Calculated properties

copper vanadium oxide (CuV2O6) in P-1, -1% axial strain in the [001] direction by SCAN+rVV10 => largest on-site spin moment 0.682 Bohr magnetons [measured: CuV2O6 (P-1): ordered moment 0.72 μB (for Cu, assuming one of two possible magnetic structures, extrapolated to 0 K, by neutron diffraction, on a powder)]
NiGa2S4 in C2/m, -1.5% uniaxial strain along [010] by LDA => largest on-site spin moment 0.961 Bohr magnetons